Calculated properties

Compound	Space group	Case	experiment	Functional	Remark	Result
Mg3Cd4O7	R3m	-	-	PBE+D3	doubtful: it includes the strain energy of another functional's geometry	formation enthalpy -1.6 eV atom⁻¹
MgAl2HfO6	I-42m	-	-	PBEsol	-	V/N 9 Å3/atom
CSi11	P3m1	-	-	HSE06	doubtful: the step to a band edge, which was taken from another method's bands, may not hold here	calculated electronic band gap 0.0 eV
InGaTe2	-	isolated sheet	-	r2SCAN	doubtful	conduction band minimum below the vacuum level 4.0 eV
ZrTi3NbN5	I4mm	biaxially strained by +2.4% in the (001) plane	-	r2SCAN	-	lattice constant a 3.160 angstrom; unit-cell edge length c 21.57 angstrom; D_calc 6.133 g/cc; mean nearest-neighbour distance 2.112 angstrom; shortest Zr nearest-neighbour distance 2.199 angstrom; longest Zr bond length in the first coordination shell 2.234 angstrom
Sr3HfPb2O9	Cmmm	-	-	SevenNet-0 (machine-learned potential)	-	V/N 15 Å3/atom
Mn3AuZn2	P-3m1	-	-	SevenNet-l3i5 (machine-learned potential)	-	stiffness matrix element C44 28.69 GPa
Pt3NiAl4	R3	-	-	PET-OMAD-S (machine-learned potential)	without LO-TO splitting	highest-frequency Γ mode without LO–TO splitting 363 cm-1
SiWO5	I4mm	-	-	PBEsol	doubtful	mh* (harmonic average over directions) 1.315 m_e
Au2ZnGeS4	I-42m	-	-	PBEsol	-	formation enthalpy -0.2 eV atom⁻¹
Pb2ZrTiO6	R3m	-	-	HSE06	-	calculated electronic band gap 3.8 eV
tetragonal barium metaplumbate	-	-	BaPbO3 (C2/m): volume = 15.47 Å³/atom (diffraction)	r2SCAN	-	V/N 16 Å3/atom
strontium stannate (SrSnO3)	Imma	-	SrSnO3 (perovskite, Pnma): density = 6.434 g/cm³ (from unit-cell volume)	PBE	-	lattice constant a 5.792 angstrom; length of lattice vector b 8.160 angstrom; unit-cell edge length c 5.837 angstrom; D_calc 6.123 g/cc; mean nearest-neighbour distance 2.173 angstrom
VCo4Ni3Al18	Cm	-	-	PBE	-	lattice constant a 12.27 angstrom; length of lattice vector b 4.053 angstrom; unit-cell edge length c 15.52 angstrom; β angle of the conventional unit cell 106.0 deg
zircon-type thulium vanadate	-	+2% strain applied along the [110] axis	-	PET-OMat-S (machine-learned potential)	-	strain energy per atom 1.294 meV atom⁻¹; uniaxial stress (tension positive) 1.566 GPa
WC-type tungsten mononitride	-	biaxially strained by -1% in the (11-20) plane	-	SCAN	-	density of states N(E) averaged over approximately EF ± 0.2 eV 0.465 states/eV per atom; Fermi velocity averaged over the Fermi surface 7.612 10⁵ m/s; strain energy per atom 5.408 meV atom⁻¹; direction-averaged in-plane stress σip (positive for tension) -8.464 GPa
Sr2ZrO4	Pbam	+1% biaxial strain in (010), no Poisson relaxation	-	PBE	-	calculated minimum direct band gap 3.475 eV
TiMoN2	P-6m2	-	-	PET-OMAD-S (machine-learned potential)	-	stiffness matrix element C44 76.74 GPa; isotropic Poisson ratio (VRH) 0.355; speed of sound (longitudinal, polycrystalline) 7.513 km s⁻¹; vt (polycrystal) 3.565 km s⁻¹; elastic Debye temperature θD 534.7 K
NbWMo2	P2/m	-	-	LDA	-	V/N 16 Å3/atom
TiTaNbO6	C2/m	-	-	PBEsol	-	formation enthalpy -2.8 eV atom⁻¹
HfSiGe2	P-4m2	-	-	LDA	-	formation enthalpy 0.4 eV atom⁻¹
InGaAs2	R-3m	using the InGaSb2 cell parameters	-	PBE	-	density of states N(E) averaged over approximately EF ± 0.2 eV 0.760 states/eV per atom
CdZnSSe	Pmc2_1	-1.2% strain applied along the [010] axis	-	PBEsol	without LO-TO splitting	highest-frequency Γ mode without LO–TO splitting 284 cm-1
Au2TiMoO6	P4/mmm	using the Ag2TiMoO6 cell parameters	-	PBE	-	mean nearest-neighbour distance 2.062 angstrom; average nearest-neighbor distance at the 12-coordinate Au site 2.777 angstrom
GeSiO4	P-42_1m	biaxially strained by +1.2% in the (001) plane	-	rigid-ion Morse (force field)	-	strain energy per atom 3.455 meV atom⁻¹; direction-averaged in-plane stress σip (positive for tension) 5.054 GPa
A15 vanadium-gallium	-	-	-	CHGNet 0.3.0 (machine-learned potential)	-	V/N 14 Å3/atom
Ta2W2S5Se3	Cm	+4.5% biaxial strain in the (100) plane	-	r2SCAN	-	density of states N(E) averaged over approximately EF ± 0.4 eV 0.361 states/eV per atom
MoReS4	Pm	-1% uniaxial strain along [100]	-	r2SCAN+D3(BJ)	-	calculated electronic band gap 0.0 eV
PdAg7	Pmm2	-	-	PBE	-	V/N 18 Å3/atom
AlInGa2Sb4	P-4m2	biaxially strained by -1.5% in the (100) plane	-	PBE	-	unit-cell edge length c 12.47 angstrom; D_calc 5.138 g/cc; mean nearest-neighbour distance 2.701 angstrom; shortest Al nearest-neighbour distance 2.685 angstrom; longest Al bond length in the first coordination shell 2.703 angstrom; strain perpendicular to the (100) plane 1.010 %
gallium selenide (GaSe)	-	isolated sheet	-	r2SCAN	without LO-TO splitting	highest-frequency Γ mode without LO–TO splitting 308 cm-1
MgZnHfSe4	C2/m	-	-	PBE	-	D_calc 5.727 g/cc; mean nearest-neighbour distance 2.537 angstrom; lattice constant a 13.03 angstrom; length of lattice vector b 7.723 angstrom; unit-cell edge length c 6.782 angstrom; β angle of the conventional unit cell 96.88 deg